Co3Al2 in P4/mmm was studied in DFT (LDA), where its density of states N(E) averaged over approximately EF ± 0.2 eV equals 0.755 states/eV per atom, its spin polarisation of the electronic states near the Fermi level equals -32.86 % and its largest single-site spin moment (m_max) equals 1.727 Bohr magnetons.

Within N12-SX, BaAu in Pm-3m, no. 221 is found to have a density of states N(E) averaged over approximately EF ± 0.2 eV of 0.632 states/eV per atom and an average Fermi velocity of 7.980 10⁵ m/s.

Ni4PdAl3 in P4/mmm, no. 123 was studied in BLYP, where its density of states N(E) averaged over approximately EF ± 0.2 eV equals 0.456 states/eV per atom.

Within HSE06+D3(BJ), RuI3 in P63/mcm (+4.5% shear strain between [0001] and [1-100]) (remark: doubtful: the cells may be in different spin or electronic states, so their differences needn't come from the stated change) is found to have a density of states N(E) averaged over approximately EF ± 0.2 eV of 0.154 states/eV per atom.

Mg4RuAg3 in P4/mmm, no. 123 was studied in revTPSS, where its density of states N(E) averaged over approximately EF ± 0.2 eV equals 0.565 states/eV per atom.

Within optB88-vdW, Mo2PtS6 in C2/m, no. 12 (6 GPa) is found to have a density of states N(E) averaged over approximately EF ± 0.2 eV of 0.301 states/eV per atom.

Ti3Ni2Cu in P-3m1 was studied in SCAN+rVV10, where its density of states N(E) averaged over approximately EF ± 0.2 eV equals 1.125 states/eV per atom.

U2Hf in P6/mmm was studied in LDA+SOC, where its density of states N(E) averaged over approximately EF ± 0.2 eV equals 1.766 states/eV per atom, its average Fermi velocity equals 1.840 10⁵ m/s, its polycrystalline shear modulus in the Voigt-Reuss-Hill approximation equals 107.1 GPa, its VRH Young's modulus equals 254.5 GPa, its C11 equals 276.9 GPa and its C12 equals 97.22 GPa.

Within DFT-r2SCAN, Ce2O2S in P-3m1, no. 164 is found to have a density of states N(E) averaged over approximately EF ± 0.2 eV of 1.014 states/eV per atom, a spin polarisation of the electronic states near the Fermi level of 98.74 % and a largest single-site spin moment (m_max) of 0.892 Bohr magnetons.

Within rev-vdW-DF2, HfSnS4 in C2/m (+3% biaxial strain in the (100) plane, other dimensions held) is found to have a density of states N(E) averaged over approximately EF ± 0.2 eV of 0.126 states/eV per atom, a strain energy per atom of 17.44 meV atom⁻¹ and an avg. in-plane stress (+ = tension) of 3.958 GPa.

Within LAK, PdNi2AsTe in P21/m is found to have a density of states N(E) averaged over approximately EF ± 0.2 eV of 0.611 states/eV per atom.

NbCo2Al in Fm-3m, no. 225 (using the NbIr2Al cell parameters) was studied in SOGGA, where its density of states N(E) averaged over approximately EF ± 0.2 eV equals 0.295 states/eV per atom, its average Fermi velocity equals 3.473 10⁵ m/s, its spin polarisation of the electronic states near the Fermi level equals 94.49 % and its largest single-site spin moment (m_max) equals 1.092 Bohr magnetons. As measured, unstrained NbCo2Al (Fm-3m) has an ordered moment of 0.67 μB (for Co).